{"compound": "YAuSi", "space_group": "P63mc", "system": "(11-20) slab, 8.5 Å film", "method": "HISS+SOC", "remark": "doubtful: it includes the strain energy of another functional's geometry", "surface formation energy [J/m^2]": 1.55}
{"compound": "Co2AgCu", "space_group": "I4/mmm", "system": "Au_Cu, 1 in 9", "method": "DFT-PBEsol", "substitutional energy [eV]": 0.17}
{"compound": "L10 FePt", "space_group": "P4/mmm", "method": "DFT (LDA)", "density of electronic states g(E) within roughly 0.4 eV on either side of the Fermi level [states/eV per atom]": 0.822, "degree of spin polarisation around EF [%]": -29.77, "maximum local spin moment [μB]": 2.834, "expt.": "ordered moment 2.8 μB (for Fe, by neutron diffraction, on a bulk sample)"}
{"compound": "AgAlS2", "space_group": "Pna21", "system": "(1 0 0) slab, 13.2 Å film", "method": "PET-OMat-S (machine-learned potential)", "surface formation energy [J/m^2]": 0.41}
{"compound": "Rb2CaZn2Se4", "space_group": "C2/m", "method": "DFT (LDA)", "me* [m₀]": 0.18}
{"compound": "BaNiO2", "system": "(100)-cut slab, about 14 Å thick, with Se for the outermost O", "method": "DFT-PBEsol", "calculated bandgap energy [eV]": 0.00}
{"compound": "InGaNAs", "space_group": "Pmc21", "system": "(110) surface, 6.6 Å film", "method": "DFT (LDA)", "remark": "doubtful: it includes the strain energy of another functional's geometry", "surface formation energy [J/m^2]": 0.74}
{"compound": "Ti4AuZn", "space_group": "P4/mmm", "system": "(110) surface, 8.5 Å film", "method": "BLYP", "workfunction [eV]": 3.11}